Experiment gives Au1 K1 Te1 (P63/mmc) a volume of 30.36 Å³/atom (diffraction). According to r2SCAN meta-GGA, Au1 K1 Te1 [P63/mmc] has an atomic volume of 31.4 A^3/atom. When In0.5Al0.5P (zincblende random alloy, F-43m) is measured, the smallest direct gap is 2.6 eV (film, low-temperature optical absorption). At the DFT (PBEsol) level, InAlP2 [P3m1] (-3% biaxial strain in the (0001) plane) shows a calculated E_g (direct) of 1.392 eV. At the r2SCAN+rVV10 level, Tl3TaSe4 [I-43m] shows an atomic volume of 30.7 A^3/atom. At the r2SCAN meta-GGA level, rhombohedral Sb (+1% biaxial strain in the (10-10) plane) (remark: doubtful) shows a density of states within about 0.2 eV of the Fermi energy of 0.058 states/eV per atom and a polarization-averaged intraband plasma energy of 1.760 eV. At the DFT (PBEsol) level, TiMoVC2 [R3m] shows a formation energy per atom of -0.55 eV atom⁻¹. At the DFT (PBEsol) level, Ga1 In1 N4 Sb2 [I-4] shows an atomic volume of 15.7 A^3/atom. According to DFT (PBEsol), WB2 [R-3m] has a product of resistivity and electron mean free path along the c direction of 6.419 10⁻¹⁶ Ω m². In the lab, unstrained ZnS (zincblende, F-43m) shows a hole mass of 0.59 m_e (300 K). At the DFT-LDA level, cubic ZnS (-3% uniaxial strain along [001]) shows a directionally averaged hole effective mass (harmonic mean) of 0.368 m_e, a total energy per atom referenced to zero strain of 3.338 meV per atom and a uniaxial tensile stress (negative in compression) of -1.765 GPa. According to DFT (PBE), AuCu [P4/mmm] (on the lattice of NiCu) has a calculated band gap E_g of 0.00 eV. According to DFT (PBEsol), KLiBr2 [P4/mmm] has an electron effective mass m* of 0.38 m_e. Measurements on SrS (cubic, Fm-3m) at ambient pressure find a = 6.02 Å and a density of 3.7 g/cm³ (288 K). At the DFT (PBEsol) level, rocksalt SrS (at 2 GPa) shows an a-axis lattice constant of 5.899 angstrom, a density of 3.872 g/cc, a mean nearest-neighbor separation of 2.950 angstrom, a minimum first-shell coordination distance d_min of Sr of 2.950 angstrom, a largest Sr–ligand distance in the first coordination shell of 2.950 angstrom and a ΔV/V of -3.420 %. Experimentally, CuAlO2 (R-3m) at ambient pressure has a volume of 10.04 Å³/atom (diffraction). According to rigid-ion Morse (force field), delafossite CuAlO2 [R-3m] (at 16 GPa) has an atomic volume of 9.1 A^3/atom. According to DFT (PBE), cubic LaH2 (+3% biaxial strain in the (001) plane) (remark: without LO-TO splitting) has a highest Γ-point phonon frequency of 919 cm^-1. At the DFT (PBEsol) level, Mo3Ag [Pm-3m] shows an elastic constant C44 of 164.4 GPa, a polarization-averaged intraband plasma energy of 6.774 eV, a direction-averaged ρλ of 7.415 10⁻¹⁶ Ω m², a VRH Poisson's ratio of 0.324, an aggregate compressional wave velocity V_P of 5.927 km/s and an isotropic aggregate V_S of 3.026 km/s. Experiment gives ScAs (Fm-3m) a resistivity of 219 μΩ cm (powder, 300 K, four-lead). According to r2SCAN meta-GGA, rocksalt ScAs [Fm-3m] has an intrinsic resistivity at 300 K of 17.4 μΩ-cm. At the r2SCAN meta-GGA level, Al2 Ga1 N3 [I4/mmm] (-2.25% biaxial strain in the (100) plane, other dimensions held) shows a total energy per atom referenced to zero strain of 20.40 meV per atom and a mean in-plane normal stress in the tension-positive convention of -17.59 GPa. According to GFN1-xTB (tight binding), Al2 As1 P1 [P3m1] (-1.2% biaxial strain in the (11-20) plane) has a total energy per atom referenced to zero strain of 2.471 meV per atom and a mean in-plane normal stress in the tension-positive convention of -1.532 GPa. At the PET-OMAD-S (machine-learned potential) level, L12 Pd3Au shows a B_0 of 173 GPa. When unstrained CdTe (β, F-43m) is measured, the band gap is 1.44 eV (300 K). According to AM05+SOC, zinc-blende CdTe [F-43m] (-1.5% biaxial strain in the (110) plane) has a calculated band gap E_g of 0.41 eV. According to DFT (PBEsol), K1 La1 S2 [R-3m] (+4.5% biaxial strain in the (0001) plane, other dimensions held) has a total energy per atom referenced to zero strain of 35.74 meV per atom and a mean in-plane normal stress in the tension-positive convention of 4.212 GPa. At the r2SCAN+SOC level, Ag2 Ta1 Ti1 [P-6m2] (on the lattice of TiTaCu2) shows a calculated band gap E_g of 0.00 eV. Experimentally, unstrained TaN (P-6m2) has a volume of 10.78 Å³/atom (diffraction). According to r2SCAN meta-GGA, θ-TaN [P-6m2] (+1.5% uniaxial strain along [0001]) has an atomic volume of 10.9 A^3/atom. According to DFT-LDA, D022 TiAl3 [I4/mmm] (+1.6% uniaxial strain along [001], other dimensions held) (remark: without LO-TO splitting) has a highest Γ-point phonon frequency of 357 cm^-1. As measured, PbTiO3 (P4mm) at ambient pressure has a thermal conductivity of 2 W/(m K) (single crystal). According to PET-OMat-S (machine-learned potential), tetragonal perovskite PbTiO3 (at 5 GPa) has a directionally averaged lattice thermal conductivity κ_L at 300 K of 4.556 W m-1 K-1, a lattice thermal conductivity κ_⊥ (normal to c) at 300 K of 5.466 W m-1 K-1, a κ_ph ∥ c at 300 K of 2.738 W m-1 K-1 and an orientation-averaged phonon thermal conductivity at 300 K for isotopically pure material of 4.567 W m-1 K-1. In the lab, Zn (P63/mmc) shows a bulk modulus of 63 GPa (hcp, 300 K, synchrotron XRD in diamond-anvil cell). According to DFT (PBEsol), hexagonal close-packed Zn has a B_0 of 87 GPa. At the DFT (PBEsol) level, ScAgSe2 [P-3m1] (+1.5% biaxial strain in the (0001) plane) shows an electron effective mass m* of 0.49 m_e. According to PET-OMat-S (machine-learned potential), C1 N1 Nb1 Zr1 [I41md] has a lowest ω_opt(Γ) (< 0 if imaginary) of 132.2 cm^-1. In the lab, Sc (P63/mmc) shows a highest zone-centre phonon of 230.5 cm⁻¹ (inelastic neutron scattering). According to DFT (PBEsol), alpha-Sc (remark: without LO-TO splitting) has a highest Γ-point phonon frequency of 235 cm^-1. According to GW (G₀W₀@PBE), Al2 As1 In1 P2 [I-4m2] has a calculated band gap E_g of 2.14 eV. According to DFT (PBEsol), In1 Rh2 Ti1 [Fm-3m] (remark: doubtful: the cell is unstable against strain in DFT) has an elastic constant C11 of 147.2 GPa, an elastic constant C12 of 224.3 GPa and an elastic constant C44 of 70.89 GPa. At the WC level, C1 Ca1 N2 [R-3m] (+1.5% biaxial strain in the (0001) plane, other dimensions held) shows a total energy per atom referenced to zero strain of 2.857 meV per atom and a mean in-plane normal stress in the tension-positive convention of 2.060 GPa. At the DFT (PBEsol) level, Al1 C1 Sc3 [Pm-3m] (on the lattice of Ti3AlC) (remark: doubtful) shows a density of states within about 0.2 eV of the Fermi energy of 0.265 states/eV per atom.